How well do first-principles methods describe UOS (P4/nmm)?

Density
- calculated, PBE: 9.79 g/cm³
- calculated, r2SCAN+rVV10: 9.61 g/cm³
- calculated, PBEsol: 10.26 g/cm³
- calculated, r2SCAN: 9.5 g/cm³
- lab: 9.644 g/cm³ (tetragonal)
- lab: 9.6 g/cm³ (X-ray)

Volume
- calculated, PET-OMat-S (machine-learned potential): 16.21 Å³/atom
- calculated, PBEsol+U: 16.51 Å³/atom
- calculated, SevenNet-l3i5 (machine-learned potential): 16.19 Å³/atom
- calculated, PBEsol: 15.43 Å³/atom
- calculated, PBE: 16.18 Å³/atom
- calculated, MACE-MPA-0 (machine-learned potential): 16.1 Å³/atom
- calculated, r2SCAN: 16.67 Å³/atom
- calculated, r2SCAN+rVV10: 16.48 Å³/atom
- lab: 16.48 Å³/atom (diffraction)
- lab: 16.43 Å³/atom (100 K, diffraction)

Lattice constant c
- calculated, PBEsol: 6.619 Å
- lab: 6.694 Å (PbFCl type)
- lab: 6.697 Å (tetragonal)
- lab: 6.685 Å
- lab: 6.68 Å (tetragonal)

Lattice constant a
- calculated, PBEsol: 3.74 Å
- lab: 3.843 Å (PbFCl type)
- lab: 3.84 Å (PbFCl type)
- lab: 3.836 Å (100 K, diffraction)
- lab: 3.841 Å